{"compound": "FeNi₃", "space_group": "I4/mmm, #139", "observed": "FeNi3 (phase not stated): Debye temperature = 400 K (calorimetric, approximate value, specific heat)", "method": "PBEsol", "polycrystalline longitudinal sound velocity [km/s]": 6.355, "transverse acoustic velocity v_T in polycrystalline form [km/s]": 3.434, "Debye temperature Θ_D from the average sound velocity [K]": 519.6}
{"compound": "F₆SrV", "space_group": "R-3m, #166", "system": "spin-polarized, FM", "method": "optB88-vdW", "remark": "doubtful: the gap is so narrow that the bands may be crossed or inverted", "computed band gap E_g [eV]": 0.12}
{"compound": "FrMnAs", "space_group": "P4/nmm", "method": "PBEsol", "remark": "without LO-TO splitting", "maximum zone-center phonon frequency (no LO-TO splitting) [cm^-1]": 240}
{"compound": "O₇SiSr₃Ti", "space_group": "I4mm, #107", "method": "PBEsol", "remark": "without LO-TO splitting", "maximum zone-center phonon frequency (no LO-TO splitting) [cm^-1]": 744}
{"compound": "MgSe₃Sn₂", "space_group": "C2/m, #12", "system": "ordered C2/m structure", "method": "CAM-B3LYP", "computed band gap E_g [eV]": 3.07}
{"compound": "CdGeP₂ (cadmium germanium diphosphide)", "space_group": "Amm2, #38", "method": "PBEsol", "D(E) averaged from about 0.4 eV below to about 0.4 eV above E_F [states/eV per atom]": 0.251, "total energy with respect to the I-42d-ordered phase [meV per atom]": 117.2}
{"compound": "N", "space_group": "C2221", "system": "at 1.5 GPa", "observed": "N2 (Pa-3): optical gap = 8.5 eV (film, 6 K, VUV absorption)", "method": "M06-SX", "computed minimum direct band gap [eV]": 10.22, "median photon energy hν for optical transitions [eV]": 14.58}
{"compound": "CrIr₃Ru₂", "space_group": "Amm2, #38", "system": "-1.5% strain applied along the [010] axis", "method": "PBEsol", "mean atomic volume [A^3/atom]": 13.2}
{"compound": "Mo₁₅Ta", "space_group": "Pm-3m, #221", "method": "PBEsol", "mean atomic volume [A^3/atom]": 15.4}
{"compound": "Cd₃S₂Se₄Zn₃", "space_group": "P3m1, #156", "method": "LDA", "mean atomic volume [A^3/atom]": 23.1}
{"compound": "EuLiP", "space_group": "P6₃/mmc, #194", "method": "r2SCAN", "formation enthalpy [eV atom⁻¹]": -1.19}
{"compound": "AgAlS₂ (silver thioaluminate)", "space_group": "R3m, #160", "method": "SCAN", "electron effective mass m* [m₀]": 0.21}
{"compound": "CoPd", "space_group": "Pmma, #51", "system": "20 GPa", "method": "HSE06", "polycrystalline longitudinal sound velocity [km/s]": 5.267, "transverse acoustic velocity v_T in polycrystalline form [km/s]": 2.174, "Debye temperature Θ_D from the average sound velocity [K]": 314.4}
{"compound": "Al₂NbO₈V", "space_group": "Pmma, #51", "system": "ε_biax = -1.2% in the (001) plane", "method": "r2SCAN", "mean atomic volume [A^3/atom]": 11.5}
{"compound": "La6GdSe8", "space_group": "Fm-3m", "system": "-1.2% biaxial strain in the (001) plane", "method": "r2SCAN", "total magnetic moment per atom [μ_B/atom]": 0.48}
{"compound": "C₃H₃IO₂", "space_group": "Cmce, #64", "system": "0.5 GPa", "method": "HSE06+D3(BJ)", "electron effective mass m* [m₀]": 1.73}
{"compound": "CoFe₂Ge", "space_group": "F-43m, #216", "system": "ε_biax = -2% in the (110) plane", "method": "PBEsol", "D(E) averaged from about 0.2 eV below to about 0.2 eV above E_F [states/eV per atom]": 0.460, "average electron speed at the Fermi level [10⁵ m/s]": 3.846, "electron spin polarization in an energy window around E_F [%]": 31.74, "maximum site-projected spin moment [μB]": 2.593, "MAE per atom (> 0 for easy axis) [meV per atom]": 0.013, "magnetocrystalline anisotropy energy density (positive for an easy axis) [MJ/m³]": 0.189}
{"compound": "S₆SeSn₇", "space_group": "R-3, #148", "method": "PET-MAD-S 1.6 (machine-learned potential)", "mean atomic volume [A^3/atom]": 25.2}
{"compound": "FeB₂ (iron diboride)", "space_group": "P6/mmm, #191", "method": "r2SCAN", "total magnetic moment per atom [μ_B/atom]": 0.31}
{"compound": "Ba₂SnTe₃", "space_group": "C2/c, #15", "system": "4.5 GPa", "method": "HSE06", "mean atomic volume [A^3/atom]": 36.2}
{"compound": "CaK2Se2", "space_group": "P-3m1", "method": "PBEsol+D3(BJ)", "electron effective mass m* [m₀]": 0.24}
{"compound": "AsHfMn₂P", "space_group": "I4mm, #107", "method": "r2SCAN", "D(E) averaged from about 0.4 eV below to about 0.4 eV above E_F [states/eV per atom]": 0.730, "total energy with respect to the P4/mmm-ordered phase [meV per atom]": -7.125}
{"compound": "ScAgGe2", "space_group": "P4/nmm", "method": "BEEF-vdW", "D(E) averaged from about 0.2 eV below to about 0.2 eV above E_F [states/eV per atom]": 0.492}
{"compound": "C₂H₄Sb₄", "space_group": "P2₁/c, #14", "system": "ε_biax = +1% in the (010) plane", "method": "r2SCAN+D3(BJ)", "d_max from C to its first coordination shell [Å]": 2.303, "ε_zz (z normal to the (010) plane) [%]": -0.632}